Calculated properties

## triclinic Cd2N2Se3S3 in #1
rVV10 results
average volume per atom: 21 Å³/atom

## cubic AuCu3I4 in #215
N12 results
average volume per atom: 29 Å³/atom

## monoclinic MgSrBaAs2 in #8
PBEsol results
average volume per atom: 30 Å³/atom

## AlB3P2As2 in P3m1
PBEsol results
average volume per atom: 14 Å³/atom

## MoSi2-type PdZr2 in #139
r2SCAN-L results
average volume per atom: 20 Å³/atom
experiment: volume = 19.87 Å³/atom (diffraction)

## monoclinic AlScN2 in #10
r2SCAN-L results
average volume per atom: 10 Å³/atom

## orthorhombic La2TeSeF2 in #38
HSE06 results
average volume per atom: 23 Å³/atom

## orthorhombic CaK2Te2 in #72
r2SCAN results
average volume per atom: 43 Å³/atom

## SrAg2S2 in I41/amd
vdW-DF results
average volume per atom: 26 Å³/atom

## Ti4IrCu in P4/mmm
r2SCAN results
average volume per atom: 15 Å³/atom

## YZr3 in P-6m2
PBEsol results
average volume per atom: 24 Å³/atom

## triclinic Ca8BaAs5P in #1
PBEsol results
average volume per atom: 29 Å³/atom

## monoclinic YGe2 in #11
r2SCAN results
average volume per atom: 22 Å³/atom

## cubic GaCoRuZr in #216
PBEsol results
average volume per atom: 14 Å³/atom

## monoclinic AuCuTlRbI4 in #5, +0.5% uniaxial strain parallel to [100]
HSE06 results
average volume per atom: 43 Å³/atom

## trigonal Hf2MoC3 in #156
HSE06 results
average volume per atom: 15 Å³/atom

## monoclinic Mo2Ti2C3 in #12
AM05 results
average volume per atom: 11 Å³/atom

## rhombohedral Mo3V3Ge2 in #155
LDA results
average volume per atom: 14 Å³/atom

## AlB2-type LuB2 in #191
r2SCAN+SOC results
average volume per atom: 11 Å³/atom
experiment: volume = 11.26 Å³/atom (diffraction)

## monoclinic Ag4KCsRb2S4 in #12, -1% (100) biaxial strain
HSE06 results
average volume per atom: 27 Å³/atom

## La2AuZn3 in Pmm2
MACE-MPA-0 (machine-learned potential) results
average volume per atom: 24 Å³/atom

## cubic Zn2CuPd in #225
rSCAN results
average volume per atom: 13 Å³/atom

## trigonal KGeO6I in #149
WC results
average volume per atom: 15 Å³/atom

## tetragonal Al4Rh3Ru in #123
HSE06 results
average volume per atom: 13 Å³/atom